DFT results

GeBi2Te4 in I-4m2, tetragonal
functional: PET-OMAD-S (machine-learned potential)
remark: without LO-TO splitting
highest optical phonon frequency at Γ: 109 cm^-1
lab value: GeBi2Te4 (R-3m): highest zone-centre phonon = 159.8 cm⁻¹ (single crystal, 4 K, Raman scattering)

diamond-cubic Ge
functional: optB88-vdW
remark: without LO-TO splitting
highest optical phonon frequency at Γ: 273 cm^-1
lab value: highest zone-centre phonon = 300 cm⁻¹ (at room temperature, by Raman spectroscopy, on intrinsic Ge)

NbOI2 in C2, monoclinic, -3% [001] uniaxial strain
functional: r2SCAN+rVV10
remark: without LO-TO splitting
highest optical phonon frequency at Γ: 479 cm^-1
lab value: unstrained NbOI2 (C2): highest zone-centre phonon = 612 cm⁻¹ (Raman)

Re in P63/mmc, +3% uniaxial strain along [0001]
functional: EAM (force field)
remark: without LO-TO splitting
highest optical phonon frequency at Γ: 232 cm^-1